DFT results

In2PuO6 (No. 136)
functional: r²SCAN
electron density-of-states effective mass: 3.4 m_e
NC (300 K): 1.6e+20 cm^-3
energy of the next same-spin conduction band above the lowest conduction band: 0.05 eV
spin splitting between the conduction band edges: 0.76 eV
hole effective mass: 6.5 m_e
hole density-of-states effective mass: 7.5 m_e

YZrP2 (No. 166)
functional: r²SCAN
n(Y 4d) per atom summed over filled states: 2.1
n(Zr 4d) per atom summed over filled states: 2.9
n(P 3p) per atom summed over filled states: 3.9
phosphorus 3p band centre (filled states only, Fermi level at zero): -3.53 eV

AuSe2 (Pma2)
functional: r²SCAN
n(Au 5d) per atom summed over filled states: 9.4
gold 5d band centre (filled states only, Fermi level at zero): -4.45 eV
n(Se 4p) per atom summed over filled states: 4.3
selenium 4p band centre (filled states only, Fermi level at zero): -3.79 eV

Mg2Ni21P6 (Fm-3m)
functional: r²SCAN
Drude plasma energy ħΩ_p: 2.18 eV
r.m.s. Fermi speed: 2.19 ×10⁵ m/s
bulk resistivity × electron mean free path: 25.3 ×10⁻¹⁶ Ω m²

C13H13CuN3O3 (P21)
functional: r²SCAN+rVV10
C11: 20.7 GPa
C12: 7.4 GPa
C13: 12.5 GPa
C22: 20.2 GPa
C23: 6.3 GPa
C33: 32.8 GPa

La6P2TeSe3 (No. 12)
functional: r²SCAN+rVV10
principal component of the electric field gradient at the phosphorus site: 0.40 ×10²¹ V/m²
quadrupole asymmetry parameter for phosphorus: 0.19
principal component of the electric field gradient at the tellurium site: 0.76 ×10²¹ V/m²
quadrupole asymmetry parameter for tellurium: 0.57

AgAlTeS (No. 9)
functional: r²SCAN+rVV10
bulk/shear modulus ratio: 3.23
longitudinal sound velocity: 4.14 km/s
transverse acoustic velocity: 1.94 km/s
mean sound speed: 2.18 km/s
Debye temperature (ΘD): 221 K
κph,min: 0.52 W/m-K

LaGa (Pm-3m)
functional: r²SCAN
ε″ (interband, 0.5 eV): 3.4
ε″ (interband, 0.75 eV): 25
ε″ (interband, 1 eV): 46
ε″ (interband, 1.25 eV): 52
ε″ (interband, 1.5 eV): 45
ε″ (interband, 2 eV): 24

KNaMg2Cl6 (No. 15)
functional: r²SCAN
electronic band gap at the r2SCAN level without SOC: 5.38 eV

Ba3Te2Se (No. 164)
functional: r²SCAN+rVV10
energy offset between the first and second valence bands: 0.00 eV

CsBe2VF8 (No. 148)
functional: r²SCAN+U
mean net atomic charge of Cs from Bader analysis: 0.95 e
mean net atomic charge of Be from Bader analysis: 1.78 e
mean net atomic charge of V from Bader analysis: 2.17 e
mean net atomic charge of F from Bader analysis: -0.84 e

C12H12N4O7 (No. 4)
functional: r²SCAN+rVV10
mean net atomic charge of C from Bader analysis: 0.34 e
mean net atomic charge of H from Bader analysis: 0.22 e
mean net atomic charge of O from Bader analysis: -0.82 e
mean net atomic charge of N from Bader analysis: -0.26 e

C15H18O3S (No. 4)
functional: r²SCAN+rVV10 shifted to the HSE06 gap
photon energy at which the direct absorption coefficient reaches 1 μm⁻¹: 4.94 eV
computed absorption onset relative to the band gap: 0.13 eV
photon energy at which the direct absorption coefficient reaches 10 μm⁻¹: 5.07 eV
direct contribution to the absorption coefficient at 589 nm: 0.00 per μm
photovoltaic efficiency limit of a 0.5 μm film from direct optical transitions: 0.0 %

Sr16Mn8O29 (No. 1)
functional: r²SCAN+U
conduction-band effective mass along the [111] axis: 0.86 m_e
electron effective mass in a direction tilted 17 degrees from the a axis: 22 m_e

alpha-terbium(III) sulfide
functional: r²SCAN
average Bader volume of Tb: 15.8 Å3
average Bader volume of S: 25.8 Å3

calcium stannate (No. 74)
functional: r²SCAN + spin-orbit coupling
band gap Eg including spin-orbit coupling (r2SCAN): 3.04 eV
observed: CaSnO3 (Pnma): band gap 4.6 eV (powder, diffuse reflectance)

Na3TcCl8 (C222)
functional: HSE
computed energy gap: 0.0 eV

CdGeTeO6 (No. 163)
functional: r²SCAN shifted to the HSE06 gap
photon energy at which the direct absorption coefficient reaches 1 μm⁻¹: 4.24 eV
computed absorption onset relative to the band gap: 0.40 eV
photon energy at which the direct absorption coefficient reaches 10 μm⁻¹: 5.27 eV
direct contribution to the absorption coefficient at 589 nm: 0.00 per μm
photovoltaic efficiency limit of a 0.5 μm film from direct optical transitions: 0.0 %

MgPt2Zn (No. 65)
functional: r²SCAN
spectral reflectance R(λ) at 450 nm: 53 %
spectral reflectance R(λ) at 550 nm: 59 %
spectral reflectance R(λ) at 633 nm: 62 %
spectral reflectance R(λ) at 650 nm: 63 %

CdGa2Br2Cl2 (No. 12)
functional: HSE
computed Eg (direct): 3.35 eV
computed band gap with SOC: 3.29 eV

TiTaFe2 (No. 123)
functional: r²SCAN
magnitude of the Ti spin magnetic moment with spin-orbit coupling: 0.67 μ_B
magnitude of the Ta spin magnetic moment with spin-orbit coupling: 0.37 μ_B
magnitude of the Fe spin magnetic moment with spin-orbit coupling: 1.42 μ_B
net μ_spin (SOC): 1.07 μB per formula unit

Y4InSi3 (Pmm2)
functional: r²SCAN
formation energy from the elements: -0.8 eV atom⁻¹

AgCu2NiCl6 (No. 2)
functional: r²SCAN+U
Js: 0.056 T
spin polarization ratio at the Fermi level: 100 %

Y2Pd2Al (No. 71)
functional: r²SCAN
L* (CIELAB colour): 80
a* value: 0.00
CIELAB b*: 20
colour coordinate C* (CIELAB): 20

Gd2Cu2Cd (No. 127)
functional: r²SCAN
DOS(EF): 0.73 per eV per atom

Sc4InSnC2 (No. 187)
functional: r²SCAN
n(Sc 3d) per atom summed over filled states: 1.7
n(In 5s) per atom summed over filled states: 1.3
indium 5s band centre (filled states only, Fermi level at zero): -4.96 eV
n(In 5p) per atom summed over filled states: 2.4
indium 5p band centre (filled states only, Fermi level at zero): -1.93 eV
n(Sn 5s) per atom summed over filled states: 1.5

La2CuGa (No. 59)
functional: r²SCAN
ε″ (interband, 0.5 eV): 49
ε″ (interband, 0.75 eV): 48
ε″ (interband, 1 eV): 42
ε″ (interband, 1.25 eV): 39
ε″ (interband, 1.5 eV): 38
ε″ (interband, 2 eV): 23

Nb14PdPt (No. 65)
functional: r²SCAN
spectral reflectance R(λ) at 450 nm: 55 %
spectral reflectance R(λ) at 550 nm: 65 %
spectral reflectance R(λ) at 633 nm: 67 %
spectral reflectance R(λ) at 650 nm: 67 %

Mg2Cu5Zn (No. 123)
functional: r²SCAN
C11: 187 GPa
C12: 31.6 GPa
C13: 102 GPa
C33: 115 GPa
C44: 80.7 GPa
C66: 10.0 GPa

Sr3RhC4 (No. 12)
functional: r²SCAN
n(Rh 4d) per atom summed over filled states: 8.6
rhodium 4d band centre (filled states only, Fermi level at zero): -2.46 eV
n(C 2p) per atom summed over filled states: 3.4
carbon 2p band centre (filled states only, Fermi level at zero): -4.94 eV

K2Na3P3O10 (No. 15)
functional: r²SCAN
bulk/shear modulus ratio: 1.68
longitudinal sound velocity: 5.39 km/s
transverse acoustic velocity: 3.10 km/s
mean sound speed: 3.45 km/s
Debye temperature (ΘD): 425 K
κph,min: 1.1 W/m-K

Sc2IrPtIn4 (No. 38)
functional: r²SCAN
PDOS(EF) of scandium 3d orbitals per eV per atom of Sc: 0.71
PDOS(EF) of iridium 5d orbitals per eV per atom of Ir: 0.27
PDOS(EF) of platinum 5d orbitals per eV per atom of Pt: 0.13
PDOS(EF) of indium 5s orbitals per eV per atom of In: 0.036
PDOS(EF) of indium 5p orbitals per eV per atom of In: 0.29